DFT results

FeBiO4 (1 1 0) (I41md), d_slab = 4.8 Å | hybrid DFT (HSE06) | net magnetization 0.50 μB/atom
Ga2Se3 (C2/m), neutral Se interstitial, 30-atom cell, Ga-rich | rVV10 | E_form 1.58 eV
HgZn2S3 (1 1 0) (Cmc21), d_slab = 7.6 Å | HSE12 (remark: doubtful: it includes the strain energy of another functional's geometry) | surface energy per unit area 0.32 J/m^2
CsKZnSn (Ama2) | DFT (PBEsol) | formation energy from the elements -0.16 eV per atom
Pb2HfTiO6 (Cm), neutral Pb-site vacancy (site 1 of 2), 30-atom simulation cell, with respect to the elemental phases | hybrid DFT (HSE06) (remark: doubtful: it includes the strain energy of another functional's geometry) | E_form 5.52 eV
Ga2Al3N3P2 (R3m) | MS-PBEl | density of electronic states g(E) within roughly 0.4 eV on either side of the Fermi level 0.064 states/eV per atom
Ba3SrSn2O8 (Cm) | DFT (PBEsol) | formation energy referenced to the Cmce phases of Sr2SnO4 and Ba2SnO4 8.836 meV per atom
TiMo2Se6 (P3m1) | GFN1-xTB (tight binding) (remark: doubtful: it relaxed to a cell whose proportions differ from the given one's by over 8%) | density of electronic states g(E) within roughly 0.4 eV on either side of the Fermi level 0.470 states/eV per atom
CuZnBi (1 1 0) (F-43m), d_slab = 8.7 Å | DFT (r2SCAN) | surface energy per unit area 0.39 J/m^2
InAl3As3Sb (C2) | hybrid DFT (HSE06) | calculated widest gap in the density of states around EF 1.313 eV | calculated E_LUMO − E_HOMO 1.313 eV
PtAg3 (Pm-3m), Bi substituting for Ag, 1 in every 24 substituted | optB88-vdW (remark: doubtful: it includes the strain energy of another functional's geometry) | substitution energy 0.08 eV
TiSbSe4, neutral Se-site vacancy (next to 2 Sb and 1 Ti) in a sheet, 36-atom supercell | DFT (PBEsol) | electron work function 5.50 eV
CdSiN2 (0 1 0) (Pna21), d_slab = 13.3 Å | SCAN+rVV10 | CBM depth below vacuum 3.99 eV
2H-TaSe2 (P63/mmc), I substituting for Se, 1 in every 16 substituted | rVV10 | substitution energy -0.20 eV
Fe5CoPtNi5 (Cm) | MACE-MPA-0 (machine-learned potential) | K0 189 GPa
CaSnN2 (I-42d), P substituting for N, 1 in 16 | hybrid DFT (HSE06) | calculated widest gap in the density of states around EF 2.177 eV | calculated E_LUMO − E_HOMO 2.177 eV; vs observed: undoped CaSnN2 (R-3m): band gap = 2.3 eV (UV-vis diffuse reflectance)
VFePt2 (Pmmn), (001) surface, 9.4 Å film | SevenNet-0 (machine-learned potential) | surface energy per unit area 1.27 J/m^2
V3WCr (0 0 1) (C2/m), d_slab = 5.8 Å | r2SCAN+rVV10 | electron work function 3.92 eV
ZrCoNiSn (F-43m), Ir substituting for Co, 1 in every 8 substituted | r2SCAN+rVV10 (remark: doubtful: a missing or small moment may come from starting with too little spin, or none) | substitution energy -0.72 eV
TaPt2 (0 0 1) (Immm), d_slab = 12.7 Å | PET-MAD-S 1.6 (machine-learned potential) | surface energy per unit area 2.21 J/m^2
Zr3GaN (Cmcm) | MACE-MPA-0 (machine-learned potential) | Hill-averaged shear modulus GH 76.26 GPa | Hill Young's modulus EH 194.9 GPa | Γ-point frequency of the computational cell's topmost phonon branch 431.7 1/cm | ν (Hill average) 0.278 | longitudinal sound speed in the polycrystalline material 5.963 km/s | S-wave velocity of the polycrystalline material 3.305 km/s
TaNbPdS6 (Cm) | TM (remark: doubtful: it includes the strain energy of another functional's geometry) | formation energy from the elements -0.93 eV per atom
AlZrTaO6 (P42nm), neutral Ta-site vacancy, 36-atom supercell | DFT (PBEsol) (remark: doubtful: the moment doesn't fit the electron count, so bands are partly filled on this k-mesh) | cell spin magnetic moment 4.866 Bohr magnetons | maximum local spin moment 0.905 Bohr magnetons
USb2O6 (C2/m), 2D sheet, number of layers: 1 | HSE06+D3(BJ) | calculated energy gap 3.79 eV